Computed values

Formula	Symmetry	Case	Functional	Remark	Result	observed
ordered PdGe0.5Si0.5	No. 31	uniaxial [010] strain of +2%	DFT (PBE)	-	volume 15.9 Å³/atom	-
Sn2InAg5	No. 25	-	DFT (LDA)	-	density of states within about 0.2 eV of the Fermi level 0.267 states/eV per atom	-
CuAl	No. 11	+2% isotropic strain within the (010) plane	DFT (PBEsol)	doubtful	energy relative to the unstrained cell 5.700 meV/atom	-
RbBiO2	C2/c	-	hybrid DFT (HSE06)	-	theoretical smallest direct gap 3.169 eV	-
γ-cuprous bromide	No. 216	+1% isotropic strain within the (111) plane	PET-MAD-S 1.6 (machine-learned potential)	-	energy relative to the unstrained cell 1.154 meV/atom; mean in-plane stress, positive in tension 0.780 GPa	-
cubic lead titanium oxide	-	at a pressure of 16 GPa	DFT (PBE)	-	lattice constant a 3.865 Å; density 8.714 g/cm³; mean distance to the nearest neighbour 2.093 Å; shortest distance from O to its first shell of neighbours 1.933 Å; longest distance from O to its first shell of neighbours 1.933 Å; change in volume -7.500 %	PbTiO3 (P4mm) at ambient pressure: density = 7.72 g/cm³ (ceramic); PbTiO3 (cubic perovskite, Pm-3m) at ambient pressure: a = 3.96 Å
MnMgO2	No. 156	-	DFT (LDA)	-	magnetic moment 1.23 μB/atom	-
VGaGe2	No. 160	at a pressure of 3 GPa	r2SCAN+rVV10	-	density of states within about 0.2 eV of the Fermi level 0.658 states/eV per atom; mean Fermi velocity 4.491 10⁵ m/s	-
Ni4CoSi10	No. 12	under biaxial strain of +1% in the (001) plane, other dimensions fixed	DFT (PBE)	-	theoretical band gap 0.00 eV	-
ZnZr2NiIn	Cmmm	at 5 GPa	DFT (PBE)	-	volume 17.7 Å³/atom	-
gallium(III) arsenide (GaAs)	-	uniaxial [111] strain of +2%	DFT (PBEsol)	-	volume 23.0 Å³/atom	unstrained GaAs (F-43m): volume = 22.59 Å³/atom (diffraction)
B3NPAs	P3m1	-	PET-OMat-S (machine-learned potential)	-	elastic constant C44 128.7 GPa	-
Al2YLaO6	No. 164	-	DFT (LDA)	-	volume 12.2 Å³/atom	-
NaMn2InSe4	I-42m	-	optB88-vdW	-	formation energy -0.64 eV/atom	-
Al5BN6	No. 156	-	DFT (PBEsol)	-	volume 9.8 Å³/atom	-
cubic perovskite caesium cadmium fluoride	-	-	GW (G₀W₀@PBE)	-	theoretical smallest direct gap 7.389 eV	-
carbon dioxide (CO2)	No. 46	-2% isotropic strain within the (010) plane	PBE+D3(BJ)	-	theoretical smallest direct gap 7.296 eV	-
MoLaCdTlO6	No. 216	-	DFT (PBE)	-	electron effective mass 2.40 m_e	-
Hg2CdSTe2	No. 156	-	DFT (r2SCAN)	without LO-TO splitting	highest zone-center phonon 258 cm-1	-
WHf3Si2	No. 5	-	DFT (PBE)	-	volume 17.5 Å³/atom	-
SiC	Imm2	-	DFT (PBE)	-	density 2.910 g/cm³; mean distance to the nearest neighbour 1.753 Å; lattice constant a 3.082 Å; lattice constant b 5.663 Å; lattice constant c 5.242 Å; mean distance from the C site to its 4 nearest neighbours 1.841 Å	SiC (6H, P63mc): density = 3.21 g/cm³ (calculated from cell, X-ray)
GaScYN3	No. 156	lattice parameters set to YScInN3 values	DFT (PBEsol)	-	mean electronic relative permittivity 10.07; long-wavelength refractive index (mean over directions) 3.173; lowest optical phonon at the zone centre (negative if imaginary) 18.99 cm⁻¹	-
HfP2S6	No. 43	-0.5% isotropic strain within the (001) plane	DFT (r2SCAN)	doubtful	electron effective mass 1.89 m_e	-
CrTaC2	No. 166	-	DFT (PBEsol)	without LO-TO splitting	highest zone-center phonon 704 cm-1	-